Simulation summary

wurtzite magnesium telluride (P63mc), +0.8% axial strain in the [0001] direction
functional: PBE
atomic volume: 35 Å3/atom
measured: unstrained MgTe (P63mc): volume 33.00 Å³/atom (diffraction)

NaLiS2 (P-6m2)
functional: PBE
atomic volume: 20 Å3/atom

cubic BaZrO3 (Pm-3m)
functional: rigid-ion Morse (force field)
atomic volume: 15 Å3/atom
measured: volume 14.73 Å³/atom (diffraction)

Hf2ZrNbO8 (Pmm2), -2.4% isotropic strain within the (010) plane
functional: LDA
atomic volume: 10 Å3/atom

MnFeAl2 (P4/mmm)
functional: PBE
atomic volume: 12 Å3/atom

siderite (iron(II) carbonate), -0.8% isotropic strain within the (0001) plane
functional: SevenNet-l3i5 (machine-learned potential)
atomic volume: 10 Å3/atom
measured: unstrained FeCO3 (R-3c): volume 9.77 Å³/atom (diffraction)

Sn3Ge3N8 (Pm)
functional: PBEsol
atomic volume: 14 Å3/atom

GeSiO4 (C2/m), at 1.5 GPa
functional: PBEsol
atomic volume: 9 Å3/atom